[HSE06 hybrid DFT] Cs2HoTmSe4 (P2/m) (remark: 4f levels left out): calculated electronic band gap = 2.57 eV
[r2SCAN meta-GGA] Mg17InAl11 (Cm): shortest Al–Al bond length = 2.68 Å, minimum In–Al interatomic distance = 2.78 Å, minimum Mg–Al interatomic distance = 2.86 Å, shortest Mg–Mg bond length = 3.00 Å
[r2SCAN shifted to the HSE06 gap] Li2AcRhH8 (P-3m1, no. 164): n(0) = 2.16, high-frequency dielectric constant ε_∞ = 4.66, n(589 nm) = 2.25, long-wavelength birefringence = 0.054, birefringence (λ = 589 nm) = 0.056, Abbe number (ν_d) = 16
[r2SCAN meta-GGA] Ce2Fe2O5S2 (I4/mmm, no. 139): net spin moment = 0.00 Bohr magnetons per atom
[r2SCAN meta-GGA] V2MoCr (F-43m): real relative permittivity (n² − k²) at 633 nm = 0.97, dielectric loss factor ε″ at 633 nm wavelength = 34
[r2SCAN+rVV10] K2CdSeS (P21/m): m_e* along b = 0.20 m₀, effective mass of conduction electrons along a direction inclined 8° to the reciprocal lattice vector a* = 0.33 m₀, m_e* (8° from [001]) = 0.42 m₀
[r2SCAN meta-GGA] VCrFe14 (Cmmm, no. 65): calculated electronic band gap = 0.00 eV
[r2SCAN+U] VP3O9 (Cc): V magnetic moment = 1.56 μB
[r2SCAN+U] cobalt(III) oxide (Co2O3) (Pbca, no. 61): elastic stiffness constant C44 = 149 GPa, elastic stiffness constant C55 = 163 GPa, elastic stiffness constant C66 = 220 GPa
[r2SCAN+rVV10] C12H28N4O2P2 (P-1, no. 2): volume per atom = 8.5 A^3/atom [experiment: volume = 9.15 Å³/atom (diffraction)]
[r2SCAN meta-GGA] V5Rh4Ir (P4/mmm, no. 123): formation energy per atom = -0.43 eV/atom
[r2SCAN meta-GGA] Mg4VRh5 (P4/mmm): imaginary part of the interband dielectric function at 0.5 eV = 90, imaginary part of the interband dielectric function at 0.75 eV = 55, imaginary part of the interband dielectric function at 1 eV = 35, imaginary part of the interband dielectric function at 1.25 eV = 33, imaginary part of the interband dielectric function at 1.5 eV = 21, imaginary part of the interband dielectric function at 2 eV = 18
[r2SCAN+U] Na2UPuBr8 (P2/m, no. 10): U spin moment magnitude (with SOC) = 2.64 μB, Pu spin moment magnitude (with SOC) = 4.64 μB, net spin magnetic moment including spin–orbit interaction = 7.75 μB per formula unit
[r2SCAN meta-GGA] Sr2Ni2Zn (C2/c, no. 15): volume per atom = 22.5 A^3/atom
[r2SCAN meta-GGA] Y4ZrPd15 (P4/mmm, no. 123): Bader partial charge averaged over Y sites = 1.73 e, Bader partial charge averaged over Zr sites = 1.82 e, Bader partial charge averaged over Pd sites = -0.58 e
[HSE06 hybrid DFT] Na2Hf(OH)6 (R-3, no. 148): calculated electronic band gap = 6.54 eV